First-principles data

When NiPt₄RuSi₄ (space group Amm2) is calculated with r2SCAN, the lattice parameter a is 7.345 Å, the cell parameter along the b axis is 3.187 Å, the c lattice constant is 12.19 Å, the ρ_calc is 12.25 g/cc, the average nearest-neighbor distance is 2.436 Å and the minimum distance from Ru to its nearest neighbors is 2.390 Å. When 2H-Si₀.₅Ge₀.₅ is calculated with r2SCAN, the lattice parameter a is 3.904 Å, the c lattice constant is 6.452 Å, the ρ_calc is 3.928 g/cc and the average nearest-neighbor distance is 2.396 Å. When AsPSb₂Si₂Zn₂ (space group C2) ((001) in-plane biaxial strain of +3%) is calculated with HSE06, the lattice parameter a is 13.05 Å, the cell parameter along the b axis is 6.008 Å, the c lattice constant is 5.650 Å, the ρ_calc is 4.513 g/cc, the average nearest-neighbor distance is 2.433 Å and the minimum distance from Si to its nearest neighbors is 2.323 Å. When Al₂GeSe (space group I-42d) (external pressure of 4 GPa) is calculated with HSE06, the lattice parameter a is 5.616 Å, the c lattice constant is 11.37 Å, the ρ_calc is 3.807 g/cc and the average nearest-neighbor distance is 2.418 Å. We ran PBEsol on Co5Si (space group Cmmm) (spins alternating (100) planes) and found that its lattice parameter a is 3.418 Å, its cell parameter along the b axis is 10.24 Å, its c lattice constant is 3.431 Å, its ρ_calc is 8.924 g/cc and its average nearest-neighbor distance is 2.404 Å. When AlCdGaS₂Te₂ (space group C2) is calculated with r2SCAN, the lattice parameter a is 8.250 Å, the cell parameter along the b axis is 10.82 Å, the c lattice constant is 5.858 Å, the ρ_calc is 4.521 g/cc, the average nearest-neighbor distance is 2.422 Å and the conventional-cell β is 132.1 °. We ran r2SCAN on Cr3B4 (space group Immm) (at 12 GPa) and found that its lattice parameter a is 2.862 Å, its cell parameter along the b axis is 2.896 Å, its c lattice constant is 12.84 Å, its ρ_calc is 6.216 g/cc, its average nearest-neighbor distance is 1.898 Å and its minimum distance from B to its nearest neighbors is 1.705 Å. Experimentally, Cr3B4 (Immm) has a = 2.949, b = 2.992 Å (powder, X-ray diffraction, on the paper's own axes). Experimentally, Cr3B4 (Immm) at ambient pressure has a density of 5.76 g/cm³ (theoretical density). We ran r2SCAN on CS₂Sc₄Se (space group P-1) and found that its lattice parameter a is 7.180 Å, its cell parameter along the b axis is 7.265 Å, its c lattice constant is 7.326 Å, its ρ_calc is 4.058 g/cc, its average nearest-neighbor distance is 2.454 Å and its minimum distance from C to its nearest neighbors is 2.305 Å. We ran PBEsol on Al₂Pd (space group Fm-3m) and found that its lattice parameter a is 5.895 Å, its ρ_calc is 5.201 g/cc and its average nearest-neighbor distance is 2.552 Å. We ran r²SCAN+rVV10 on Se₂W (space group P-6m2) and found that its lattice parameter a is 3.304 Å, its c lattice constant is 20.37 Å, its ρ_calc is 8.840 g/cc, its average nearest-neighbor distance is 2.534 Å, its minimum distance from Se to its nearest neighbors is 2.534 Å and its longest Se–X distance (X = first-shell neighbor) is 2.534 Å. Experiment gives Se2W (hexagonal, P63/mmc) a density of 9 g/cm³. We ran HSE06+D3 on C₂₂H₁₄N₂ (space group P2₁/c) and found that its lattice parameter a is 9.566 Å, its cell parameter along the b axis is 5.238 Å, its c lattice constant is 15.23 Å, its ρ_calc is 1.441 g/cc, its average nearest-neighbor distance is 1.156 Å and its conventional-cell β is 112.4 °. When C₁₀H₆Ga₂F₄N₄ (space group C2/m) (uniaxial [001] strain of +1.5%) is calculated with r²SCAN+D3(BJ), the lattice parameter a is 10.45 Å, the cell parameter along the b axis is 9.313 Å, the c lattice constant is 6.319 Å, the ρ_calc is 2.162 g/cc, the average nearest-neighbor distance is 1.308 Å and the minimum distance from F to its nearest neighbors is 1.761 Å.